Nb2Mg2S7 (C2/m, No. 12)
functional: PBEsol
ΔH_f: -0.9 eV/atom

GaCs2Cl5 (I4mm, No. 107)
functional: PBEsol
ΔH_f: -1.7 eV/atom

Tl2PdCl6 (Fm-3m, No. 225)
functional: SevenNet-l3i5 (machine-learned potential)
ΔH_f: -0.8 eV/atom

SnCd2GeBr8 (P-1, No. 2)
functional: r²SCAN+SOC
remark: doubtful: it includes the strain energy of another functional's geometry
ΔH_f: -1.0 eV/atom

PoAl2S4 (I4/m, No. 87)
functional: r²SCAN+D3(BJ)
remark: doubtful: it includes the strain energy of another functional's geometry
ΔH_f: -1.0 eV/atom

CdYCsCl6 (P312, No. 149)
functional: r2SCAN
ΔH_f: -2.2 eV/atom

TiHf2Te3H6 (Cm, No. 8)
functional: PET-OMAD-S (machine-learned potential)
ΔH_f: -0.5 eV/atom

PbB2HfSe6 (R-3)
functional: MACE-MPA-0 (machine-learned potential)
ΔH_f: -0.4 eV/atom

P2Se (P2_1/m, No. 11)
functional: PET-MAD-S 1.6+D3(BJ) (machine-learned potential)
ΔH_f: 0.0 eV/atom

Bi2Sr3 (P-3m1, No. 164)
functional: PBEsol
ΔH_f: -0.9 eV/atom

MgNb2O6 (C2/m)
functional: AM05
remark: doubtful: it includes the strain energy of another functional's geometry
ΔH_f: -2.6 eV/atom
experimental value: MgNb2O6 (Pbcn): formation enthalpy = -2576 kJ/mol (powder, DSC heat of reaction of MgO with Nb2O5)

ZrAs (R3m)
functional: PBEsol
ΔH_f: -1.2 eV/atom

NbW2VC4 (Cmmm, No. 65)
functional: r2SCAN
ΔH_f: -0.2 eV/atom

BiSrSe3 (C2/m, No. 12)
functional: r2SCAN
ΔH_f: -1.1 eV/atom

Cu3Sc3SiGe2 (P-62m, No. 189)
functional: optPBE-vdW
ΔH_f: -0.7 eV/atom

Al7AuLa2 (P4mm, No. 99)
functional: r²SCAN+rVV10
ΔH_f: -0.6 eV/atom

Al4CdAs4Te (R3m, No. 160)
functional: AM05
ΔH_f: -0.3 eV/atom

KSeAsS (Cc, No. 9)
functional: HSE06
ΔH_f: -0.7 eV/atom

SiGe9 (I-4m2, No. 119)
functional: vdW-DF-cx
ΔH_f: 0.0 eV/atom

AgYGe (P6_3mc, No. 186)
functional: HSE06
ΔH_f: -0.7 eV/atom

Sn13C (I-4m2, No. 119)
functional: LDA
ΔH_f: 0.3 eV/atom

GeSc2Se4 (R3m)
functional: vdW-DF3-opt2
ΔH_f: -1.3 eV/atom

AgZn3Ba2 (R-3m, No. 166)
functional: SevenNet-l3i5 (machine-learned potential)
ΔH_f: -0.2 eV/atom

AlPSnS (P3m1, No. 156)
functional: LDA
ΔH_f: -0.4 eV/atom

PbNa2GeTe2Se2 (Fmm2, No. 42)
functional: rev-vdW-DF2
remark: doubtful: it includes the strain energy of another functional's geometry
ΔH_f: -0.6 eV/atom

Cd3Au2 (R-3m, No. 166)
functional: PET-MAD-S 1.6 (machine-learned potential)
remark: doubtful: it relaxed to a cell whose proportions differ from the given one's by over 8%
ΔH_f: -0.1 eV/atom

NiPt2CoFe2 (P4mm, No. 99)
functional: HSE06
remark: doubtful: the cell isn't fully relaxed
ΔH_f: -0.4 eV/atom

WMoO6 (Pma2, No. 28)
functional: HSE06
ΔH_f: -2.0 eV/atom

AlZr4C2As (P-6m2, No. 187)
functional: HSE06
ΔH_f: -1.0 eV/atom

AuMoTa (Cmmm, No. 65)
functional: PBEsol
ΔH_f: -0.1 eV/atom

NiCu7 (Fm-3m)
functional: HSE06
ΔH_f: 0.0 eV/atom

Cu5Ni (P-6m2, No. 187)
functional: vdW-DF-cx
ΔH_f: 0.0 eV/atom